crystal & space group & case & measured & theory & remark & result \\
\hline
tetragonal SrC2 & I4/mmm & - & volume 19.09 Å³/atom (diffraction) & PET-OMAD-S (machine-learned potential) & - & mean atomic volume 18 Å3/atom \\
ordered Ge0.5Si2.5N4 & Pm, No. 6 & -0.5% biaxial strain parallel to (010) & - & PET-OMat-S (machine-learned potential) & - & mean atomic volume 11 Å3/atom \\
fluorite PrO2 & Fm-3m, No. 225 & under an applied pressure of 4 GPa & PrO2 (Fm-3m) at ambient pressure: volume 13.08 Å³/atom (diffraction) & PET-OMat-S (machine-learned potential) & - & mean atomic volume 15 Å3/atom \\
rock-salt cadmium telluride & - & - & - & revPBE & - & D(E) averaged from about 0.2 eV below to about 0.2 eV above E_F 0.421 states/eV per atom; mean carrier speed at the Fermi energy 5.376 10⁵ m/s \\
carbon & R-3, No. 148 & - & C (diamond, Fd-3m): band gap 5.45 eV (298 K) & HSEsol & - & calculated E_g 4.6 eV \\
ordered W0.75Mo0.25Se2 & Imm2, No. 44 & -2.25% (010) biaxial strain, out-of-plane dimension fixed & - & TPSS & doubtful & electron effective mass 0.39 m0 \\
Fe3CoPt4Ni4 & Pmm2, No. 25 & - & - & TPSS & - & calculated E_g 0.0 eV \\
SnZr2S6 & - & 2D slab & - & GGA-PBE & - & CBM depth below vacuum 5.9 eV \\
Mg2SSe & P-4m2 & -1% biaxial strain in the (001) plane & - & LDA & - & calculated E_g 2.6 eV \\
RuS2 & P-3m1 & - & - & r²SCAN & - & D(E) averaged from about 0.2 eV below to about 0.2 eV above E_F 0.765 states/eV per atom; mean carrier speed at the Fermi energy 2.724 10⁵ m/s; spin polarization around the Fermi energy -49.84 %; maximum site-projected spin moment 0.935 μ_B \\
TiSSe & P3m1, No. 156 & - & - & PBE+D3(BJ) & - & E_f -1.3 eV/atom \\
Ga5AlN5Sb & P3m1 & - & - & GGA-PBEsol & - & mean atomic volume 14 Å3/atom \\
TlO4Cl & F-43m, No. 216 & +1.5% biaxial strain parallel to (110) & - & HSE06@PBE & - & calculated minimum vertical band gap 6.180 eV \\
Sr2MgWSe6 & I4/m, No. 87 & - & - & GGA-PBEsol & - & ρ 5.795 g/cc; mean NN distance 2.635 Å; a-axis lattice constant 6.769 Å; lattice parameter c 10.72 Å; avg. NN distance at the Se site (2 neighbors) 2.575 Å \\
Mg2AsI & R3m, No. 160 & -1.5% biaxial strain parallel to (0001) & - & PBE+D3(BJ) & - & energy difference ΔE with respect to the unstrained lattice 3.881 meV atom⁻¹; average in-plane normal stress (+ tensile, − compressive) -1.381 GPa \\
Fe2PtNi & P2/m, No. 10 & -1.5% biaxial strain parallel to (001) & - & GGA-PBE & - & D(E) averaged from about 0.2 eV below to about 0.2 eV above E_F 0.841 states/eV per atom; mean carrier speed at the Fermi energy 3.251 10⁵ m/s; spin polarization around the Fermi energy -52.46 %; maximum site-projected spin moment 2.786 μ_B; energy difference ΔE with respect to the unstrained lattice 7.650 meV atom⁻¹; average in-plane normal stress (+ tensile, − compressive) -6.654 GPa \\